hexagonal MgSc$_{2}$C$_{2}$ [No. 187], +1% biaxial strain in the (0001) plane, other dimensions held
functional: MACE-MPA-0 (machine-learned potential)
remark: without LO-TO splitting
highest zone-center phonon frequency: 535 cm-1

orthorhombic ordered Hf$_{0.5}$Ti$_{0.5}$NbN$_{2}$ [No. 25], +1.5% biaxial strain in the (001) plane, other dimensions held
functional: DFT-PBEsol
density of states within about 0.2 eV of the Fermi level: 0.440 states/eV per atom
energy relative to the unstrained cell: 10.04 meV/atom
mean in-plane stress, positive in tension: 10.22 GPa

monoclinic LiZn$_{2}$O$_{3}$ [No. 15]
functional: DFT-PBEsol
theoretical band gap: 0.00 eV

hexagonal In$_{2}$ScLaO$_{6}$ [No. 187]
functional: DFT-PBEsol
formation energy: -2.30 eV/atom

orthorhombic TbGdPt$_{2}$Si$_{4}$ [No. 71]
functional: PBE+U
remark: 4f levels left out
theoretical gap between filled and empty bands at the mesh's k-points, which can be wider than the band gap (0 if under 0.1 eV): 0.00 eV

cubic PdCoNi$_{2}$ [No. 216]
functional: revPBE
density of states within about 0.2 eV of the Fermi level: 1.211 states/eV per atom
mean Fermi velocity: 2.391 10⁵ m/s
spin polarisation near the Fermi level: -75.69 %
largest spin moment on one atom: 2.050 μB

tetragonal Li$_{2}$ZnSnS$_{4}$ [No. 121], +0.75% uniaxial strain along [100]
functional: PET-OMAD-S (machine-learned potential)
energy relative to the unstrained cell: 0.117 meV/atom
uniaxial stress, positive in tension: 0.245 GPa

tetragonal NaYO$_{2}$ [No. 141]
functional: DFT-PBE
volume: 13.9 Å³/atom
measured: NaYO2 (C2/c): volume 13.62 Å³/atom (diffraction)

Sr2FeNbO6 [P4/mmm], on the lattice of Ba2FeNbO6
functional: DFT-r2SCAN
net magnetic moment: 0.48 μB/atom

monoclinic ordered Si$_{1.5}$Ge$_{1.5}$N$_{4}$ [No. 6]
functional: revPBE
theoretical smallest direct gap: 3.249 eV

trigonal V$_{2}$Nb [No. 164], on the lattice of Ti2Nb
functional: DFT-PBEsol
net magnetic moment: 0.05 μB/atom

RuCoAl2 [Fm-3m], -1.6% uniaxial strain along [111]
functional: DFT-PBEsol
density of states within about 0.2 eV of the Fermi level: 0.512 states/eV per atom
mean Fermi velocity: 4.666 10⁵ m/s
energy relative to the unstrained cell: 3.420 meV/atom
uniaxial stress, positive in tension: -5.638 GPa

tetragonal Ca$_{2}$ZnN$_{2}$ [No. 139], +2.4% uniaxial strain along [110]
functional: optB88-vdW
energy relative to the unstrained cell: 3.709 meV/atom
uniaxial stress, positive in tension: 3.028 GPa

hexagonal CdS [No. 186], started as P63mc
functional: PET-MAD-S 1.6 (machine-learned potential)
volume: 25.4 Å³/atom
measured: CdS (F-43m): volume 24.81 Å³/atom (diffraction)

cubic GaAlO$_{3}$ [No. 221]
functional: DFT-PBE
volume: 9.9 Å³/atom

orthorhombic Mg$_{2}$NbO$_{4}$ [No. 74]
functional: MACE-MPA-0 (machine-learned potential)
remark: without LO-TO splitting
highest zone-center phonon frequency: 628 cm-1

In$_{3}$Al$_{2}$GaSe$_{4}$Te$_{2}$, 2D sheet, +3% uniaxial strain along a shortest lattice vector, other dimensions held
functional: DFT-PBEsol
electron affinity: 4.24 eV

AgIn2 [I4/mmm]
functional: DFT-PBE
density of states within about 0.2 eV of the Fermi level: 0.448 states/eV per atom
mean Fermi velocity: 10.72 10⁵ m/s

trigonal Mg$_{2}$ZnO$_{3}$ [No. 164], +2% biaxial strain in the (0001) plane
functional: DFT (LDA)
hole mass (harmonic mean over directions): 1.100 m_e
energy relative to the unstrained cell: 8.632 meV/atom
mean in-plane stress, positive in tension: 7.408 GPa

NbNiSi [F-43m]
functional: PET-OMat-S (machine-learned potential)
volume: 15.2 Å³/atom

ZrMoN2 [R-3m]
functional: MACE-MPA-0 (machine-learned potential)
volume: 11.3 Å³/atom

Ga5Al3P3As5 [P3m1]
functional: DFT (LDA)
volume: 21.3 Å³/atom

orthorhombic Zn$_{3}$Pt$_{3}$Si$_{2}$ [No. 47]
functional: DFT-PBEsol
density of states within about 0.2 eV of the Fermi level: 0.303 states/eV per atom

Hf2Ti2VN5 [C2/m], +1% biaxial strain in the (001) plane
functional: DFT-r2SCAN
density of states within about 0.2 eV of the Fermi level: 0.351 states/eV per atom
energy relative to the unstrained cell: 3.618 meV/atom
mean in-plane stress, positive in tension: 5.726 GPa